Th2Zn (I4/mcm): theory against experiment

Lattice constant a. Calculations give 7.656 Å with r2SCAN. Experiment gives 7.6 Å (diffraction), 7.614 Å (C16) and 7.62 Å (C16).

Lattice constant c. Calculations give 5.509 Å with r2SCAN. In the lab it is 5.64 Å (body-centred tetragonal).

Volume. Calculations give 26.96 Å³/atom with SevenNet-0 (machine-learned potential), 27.04 Å³/atom with PBE, 25.03 Å³/atom with LDA, 27.16 Å³/atom with PET-OMat-S (machine-learned potential), 25.68 Å³/atom with PBEsol, 26.7 Å³/atom with PET-MAD-S 1.6 (machine-learned potential) and 26.91 Å³/atom with r2SCAN. Experiment gives 27.15 Å³/atom (diffraction) and 27.33 Å³/atom (diffraction).